{"formula": "B4 Co2 Mo1", "sg": "Immm", "xc": "DFT-PBE", "incompressibility [GPa]": 306}
{"formula": "Ag2 Cd4 Pd1 Pt1", "sg": "P4/mmm", "xc": "r2SCAN+rVV10", "magnetic moment [μB per atom]": 0.00}
{"formula": "F6 Ga1 Li1 Pd1", "sg": "P-31c", "xc": "DFT (r2SCAN)", "largest atomic magnetic moment [Bohr magnetons]": 1.47, "saturation magnetization [T]": 0.00, "energy of the lowest non-ferromagnetic order relative to the ferromagnetic state [meV per magnetic atom]": -8}
{"formula": "Cu1 Mn2 S4", "sg": "Fd-3m", "xc": "DFT (r2SCAN)", "volume [A^3/atom]": 17.3}
{"formula": "BaPbLaFeO6", "sg": "P21", "xc": "r2SCAN+U", "theoretical density [g/cc]": 7.57}
{"formula": "Co1 Pt3 Se8", "sg": "P-3m1", "xc": "r2SCAN+rVV10", "theoretical density [g/cc]": 8.88, "formation energy with respect to competing phases [meV/atom]": 5, "cohesive energy per atom [eV atom⁻¹]": 4.17, "total DOS at the Fermi energy [per eV per atom]": 0.24}
{"formula": "Co2 Cr1 Fe1", "sg": "P4/mmm", "xc": "DFT (r2SCAN)", "formation energy [eV atom⁻¹]": 0.09}
{"formula": "Ca2 Fe1 Li1 N2", "sg": "I-42m", "xc": "DFT (r2SCAN)", "largest atomic magnetic moment [Bohr magnetons]": 2.45, "saturation magnetization [T]": 0.00, "energy of the lowest non-ferromagnetic order relative to the ferromagnetic state [meV per magnetic atom]": -2}
{"formula": "SbTeI (antimony telluroiodide)", "sg": "Pnma", "xc": "r2SCAN+rVV10", "formation energy [eV atom⁻¹]": -0.26, "observed": "SbTeI (C2/m): formation enthalpy = -55.9 kJ/mol (at 298 K, by electromotive force measurements)"}
{"formula": "Ag4U3O10", "sg": "Cmmm", "xc": "r2SCAN+U", "volume [A^3/atom]": 16.4}
{"formula": "P2 Sr1 Zn2", "sg": "I4/mmm", "xc": "DFT (r2SCAN)", "volume [A^3/atom]": 20.0}
{"formula": "Ba1 Ca1 O6 Tc2", "sg": "Pmn21", "xc": "DFT (r2SCAN)", "magnetic moment [μB per atom]": 0.00}